Al3P2As (space group P3m1) by DFT-LDA -> bulk modulus K 85 GPa
AgCuCr2Se4 (silver copper chromium selenide) (space group Cm) by MACE-MPA-0 (machine-learned potential) -> bulk modulus K 67 GPa
SrHfBr2 (space group P-3m1) by PET-MAD-S 1.6 (machine-learned potential) -> bulk modulus K 36 GPa
HgZnSe2 (space group P3m1) by DFT (PBE) -> bulk modulus K 47 GPa
Ru3Al (space group Fm-3m) by DFT-LDA -> bulk modulus K 281 GPa
Pb3Si (lead silicide) (space group R3m) by PET-MAD-S 1.6 (machine-learned potential) -> bulk modulus K 38 GPa
Mg2HgZnTe4 (magnesium mercury zinc telluride) (space group Cm) by DFT (PBEsol) -> bulk modulus K 40 GPa
SnZn2GeN4 (space group Pc) by PET-OMat-S+D3(BJ) (machine-learned potential) -> bulk modulus K 154 GPa
HfMn (space group Pm-3m) by MACE-MPA-0 (machine-learned potential) -> bulk modulus K 127 GPa
WMoC (tungsten molybdenum carbide) (space group R3m) by PET-MAD-S 1.6 (machine-learned potential) -> bulk modulus K 298 GPa
intermetallic MnFeNi2 (space group Pmmm) by MEAM (force field) -> bulk modulus K 173 GPa
Sn4SiSe10 (space group P-3m1) by optB88-vdW -> bulk modulus K 32 GPa
intermetallic Hf2Ag (space group Cmmm) by PET-OMat-S (machine-learned potential) -> bulk modulus K 99 GPa
HgGa2S4 (mercury gallium sulfide) (space group Ama2) by PET-MAD-S 1.6+D3(BJ) (machine-learned potential) -> bulk modulus K 45 GPa; vs measured: HgGa2S4 (defect chalcopyrite, I-4): bulk modulus 48.1 GPa (powder, high-pressure experiment)
intermetallic Co2AuIn2 (space group P3m1) by PET-OMat-S (machine-learned potential) -> bulk modulus K 99 GPa
Al2PAs (space group R3m) by GFN1-xTB (tight binding) -> bulk modulus K 69 GPa
Cd3B2Ge3C2 (space group P-6m2) by PET-OMat-S (machine-learned potential) -> bulk modulus K 84 GPa
cubic lanthanum aluminium oxide (space group Pm-3m) by PBE+D3 -> bulk modulus K 191 GPa; vs measured: LaAlO3 (R-3c): bulk modulus 190 GPa
TaNb3O8 (space group Pmmm) by SevenNet-0 (machine-learned potential) -> bulk modulus K 220 GPa
MgY4P4O (space group P-43m) by MACE-MPA-0 (machine-learned potential) -> bulk modulus K 73 GPa
Na4LiF5 (sodium lithium fluoride) (space group I4/mmm) by PET-MAD-S 1.6 (machine-learned potential) -> bulk modulus K 56 GPa
VZr2CN2 (space group P-3m1) by SevenNet-0 (machine-learned potential) -> bulk modulus K 271 GPa
Hf4BNS2 (space group P-3m1) by PET-OMat-S (machine-learned potential) -> bulk modulus K 156 GPa
TiFeSb (titanium iron antimonide) (space group F-43m) by SevenNet-0 (machine-learned potential) -> bulk modulus K 131 GPa
V2WTa2C5 (vanadium tungsten tantalum carbide) (space group R-3m) by MACE-MPA-0 (machine-learned potential) -> bulk modulus K 346 GPa
Pt3Ir5Si8 (platinum iridium silicide) (space group Cm) by PET-OMat-S (machine-learned potential) -> bulk modulus K 197 GPa
intermetallic Fe2CoIn (space group P4/mmm) by DFT (PBE) -> bulk modulus K 146 GPa
Ta2NbC3 (tantalum niobium carbide) (space group P-6) by PET-OMat-S (machine-learned potential) -> bulk modulus K 251 GPa
K2TiWO6 (potassium titanium tungsten oxide) (space group P4/mmm) by PET-OMat-S (machine-learned potential) -> bulk modulus K 154 GPa
intermetallic Ti2PdZn (space group P4/mmm) by DFT (PBEsol) -> bulk modulus K 147 GPa
B3 aluminium antimonide by DFT (PBE) -> bulk modulus K 50 GPa; vs measured: bulk modulus 58.2 GPa
cubic trilithium bismuthide by DFT-LDA -> bulk modulus K 33 GPa